| crystal | space group | system | method | remark | result | experimental value |
|---|---|---|---|---|---|---|
| LiF2H | R-3m | (10-10) surface, 4.3 Å film | PBEsol+D3(BJ) | - | VBM depth below vacuum 6.94 eV | - |
| InTaO4 | Pnc2 | neutral Ta-on-In antisite, 24-atom cell, from the pure elements | WC | doubtful: it includes the strain energy of another functional's geometry | formation enthalpy -1.19 eV | - |
| (001)-oriented TiBi4 surface | C2/c, No. 15 | 9.0 Å film | r²SCAN | - | E_surf 0.45 J m-2 | - |
| MoRh3Al2 | P4/mmm, No. 123 | - | HSE | - | cell volume per atom 13.4 A^3/atom | - |
| Sc2HfFe9 | R-3m, No. 166 | neutral Fe-on-Sc antisite defect, 36-atom cell, from the pure elements | r²SCAN | doubtful: it includes the strain energy of another functional's geometry | formation enthalpy 0.39 eV | - |
| (110)-oriented ErPtSb surface | F-43m, No. 216 | 4.6 Å film | r²SCAN | - | E_surf 1.16 J m-2 | - |
| Sr2Pd3AuGa4 | P-4m2, No. 115 | Zn on the Ga site (site 1 of 3), 1 in 16 | MACE-MPA-0 (machine-learned potential) | - | energy of substitution 0.30 eV | - |
| 1T-TiTe2 | P-3m1 | - | HSE06+D3(BJ) | - | density of states within about 0.4 eV of the Fermi energy 0.284 states/eV per atom | - |
| Sr2AsI | R-3m, No. 166 | Bi on the Sr site, 1 in 14 | AM05 | - | total spin magnetic moment of the cell 0.994 μ_B; maximum site-projected spin moment 0.278 μ_B | - |
| (11-20)-oriented Y2CF2 surface | P-3m1, No. 164 | 10.9 Å film | HSE03+SOC | - | CBM depth below vacuum 1.63 eV | - |
| Pd3PtNi4Ge2Ti2 | I4mm, No. 107 | - | optPBE-vdW | doubtful: the average over energy may be far from the value at the Fermi level itself, and can even change the other way | density of states within about 0.4 eV of the Fermi energy 0.557 states/eV per atom | - |
| (10-10)-oriented Mg6La2Ge3 surface | P-62m, No. 189 | 7.1 Å film | HSE | doubtful | density of states within about 0.2 eV of the Fermi energy 0.282 states/eV per atom | - |
| Rh4Pd | - | (001) film, about 14 Å thick ({110} on the underlying cubic axes) | r²SCAN | - | work function 4.79 eV | - |
| CsMnBr3 | P63/mmc | (10-10) surface, 13.1 Å film | GGA-PBEsol | not the ground state | maximum site-projected spin moment 4.449 μ_B | - |
| La2Co5B4 | Fmmm, No. 69 | Pt on the Co site (site 1 of 3), 1 in 15 | PET-OMat-S (machine-learned potential) | - | energy of substitution -0.61 eV | - |
| Lu2Ge2O7 | C2/m | N substituting for O (site 3 of 3), 1 in 21 | WC | doubtful: it includes the strain energy of another functional's geometry | energy of substitution 4.52 eV | - |
| (10-11)-oriented U2N3 surface | P-3m1, No. 164 | 8.3 Å film | LDA | doubtful: it includes the strain energy of another functional's geometry | E_surf 1.62 J m-2 | - |
| (110)-oriented SrSiAs2 surface | I-42d, No. 122 | 12.6 Å film | GGA-PBEsol | - | CBM depth below vacuum 3.26 eV | - |
| Pt16Au2Ag9 | C2/m, No. 12 | far pair | HISS | doubtful: it includes the strain energy of another functional's geometry | pairwise interaction energy ΔE_int (positive = repulsive) 0.028 eV | - |
| GdPtP | P-6m2 | (11-20) surface, 8.2 Å film | GGA-PBEsol | - | work function 3.92 eV | - |
| Sr3SSe2 | P-3m1 | - | HSE | - | cell volume per atom 29.7 A^3/atom | - |
| (001)-oriented CdTe surface | P42/mnm, No. 136 | 11.5 Å film | r²SCAN | - | calculated minimum direct energy gap 1.768 eV | bulk CdTe (F-43m): band gap 1.44 eV |
| Hf4Nb2Al3C3 | C2/c, No. 15 | Zn on the Al site (site 2 of 2), 1 in 6 | SCAN+rVV10 | doubtful: it includes the strain energy of another functional's geometry | energy of substitution 0.57 eV | - |
| Ta | Im-3m | Ni substituting for Ta, 1 in 32 | GGA-PBEsol | - | energy of substitution 0.07 eV | - |
| Y5P4Sb | R-3m, No. 166 | C on the P site (site 1 of 2), 1 in 12 | r²SCAN | - | energy of substitution 3.61 eV | - |
| YScIn2N4 | P21/m, No. 11 | - | GGA-PBEsol | - | Hill-averaged shear modulus GH 104.8 GPa; E_Hill 263.6 GPa; ν_VRH 0.258; longitudinal wave speed cL in a polycrystal 6.828 km/s; vt (polycrystal) 3.901 km/s | - |
| (111)-oriented WIr3 surface | Pm-3m, No. 221 | 8.9 Å film | WC | - | work function 5.44 eV | - |
| CoCu5Al4 | C2/m, No. 12 | - | r²SCAN | - | unit cell dimension a 11.87 Å; b-axis length 4.030 Å; cell length c 6.808 Å; ρ_calc 6.012 g/cm^3; avg. NN distance rNN 2.416 Å; β angle of the conventional unit cell 124.7 degrees | - |
| PuBr3 | Cmcm | Cd substituting for Pu, 1 in 6 | rVV10 | - | energy of substitution 4.17 eV | - |
| wurtz-stannite MgCu2SiS4 | - | Te on the Mg site, 1 in 4 | GAM | - | energy of substitution 3.81 eV | - |
| (010)-oriented InAl4As2Sb3 surface | Cm, No. 8 | 6.4 Å film | HSE | - | E_surf 0.63 J m-2 | - |
| VMn2As | Fm-3m | P substituting for As, 1 in 8 | LDA | - | density of states within about 0.4 eV of the Fermi energy 0.575 states/eV per atom | - |